Simulation summary

HSE run on MgZn₃S₄ [No. 5] finished: calculated energy gap = 3.02 eV; vs measured: Zn0.75Mg0.25S (alloy, P63mc): band gap = 3.95 eV (film, 300 K, optical transmission)
r2SCAN+U+rVV10 run on AgVNO₅ [No. 2] finished: maximum local moment m_max = 0.45 Bohr magnetons, magnetisation μ0M = 0.00 T